Simulation summary

Compound; Symmetry; Case; Functional; Remark; Result; experimental value
yttrium gallium antimonide YGa₂Sb; P4/mmm; -; PBEsol; doubtful; average Fermi velocity 7.002 10⁵ m/s; -
barium strontium rhodium germanide BaSrRhGe; R3m; -2% biaxial strain in the (0001) plane; PBEsol; doubtful; average Fermi velocity 2.138 10⁵ m/s; -
MgNa₄Si₂Se₆; C2; -3% uniaxial strain along [100], other dimensions held; optB88-vdW; -; calculated lowest direct band-gap energy E_dir 3.005 eV; unstrained MgNa4Si2Se6 (monoclinic, C2): band gap = 2.85 eV
Sr₂Mg₂SiSn; P2₁/m; -; LAK; doubtful: it includes the strain energy of another functional's geometry; ΔHf -0.45 eV atom⁻¹; -
barium calcium niobium selenide Ba₂CaNbSe₆; C2/m; -; HSE06; -; calculated band gap 0.00 eV; -
CaSc2O4; Pnma; at 5 GPa; BEEF-vdW; -; calculated lowest direct band-gap energy E_dir 3.569 eV; -
FrCrF6; R-3m; spins ferromagnetic; PBEsol; -; "spin polarisation of the electronic states near the Fermi level 99.52 %; largest local spin magnetic moment μ_spin 0.980 μ_B"; -
zirconium molybdenum sulfide ZrMo₂S₈; P-3m1; -; rev-vdW-DF2; without LO-TO splitting; highest optical phonon frequency at Γ 521 cm⁻¹; -
Na2LaYSe4; P2/m; -; r²SCAN-L; -; ΔHf -1.92 eV atom⁻¹; -
1T-SiTe2; P-3m1; -1.5% uniaxial strain along [11-20]; LDA; -; "density of states within about 0.2 eV of the Fermi energy 0.465 states/eV per atom; average Fermi velocity 5.354 10⁵ m/s"; -
copper indium aluminum oxide CuIn₄AlO₈; F-43m; -; r2SCAN; -; "cell parameter a 8.885 Å; crystal density 6.419 g/cm3; average nearest-neighbor distance ⟨dNN⟩ 2.008 Å"; -
magnesium mercury zinc telluride MgHg₂Zn₂Te₅; R3m; R3m order with 29% unlike pairs; PET-OMat-S (machine-learned potential); -; ΔHf -0.41 eV atom⁻¹; -
palladium vanadium selenide PdV₂Se₆; C2/m; -; rev-vdW-DF2; -; ΔHf -0.55 eV atom⁻¹; -
1T-tantalum(IV) sulfide; P-3m1; -; HSE06+D3(BJ); doubtful: it includes the strain energy of another functional's geometry; ΔHf -1.21 eV atom⁻¹; TaS2 (P63/mmc): formation enthalpy = -354 kJ/mol (powder, Kubaschewski's thermochemical tables)
vanadium titanium oxide V₂Ti₂O₇; C2/m; -; HSE06; -; calculated band gap 2.67 eV; -
RbCuMnTe2; I-4m2; -; HSE06; -; calculated band gap 1.68 eV; -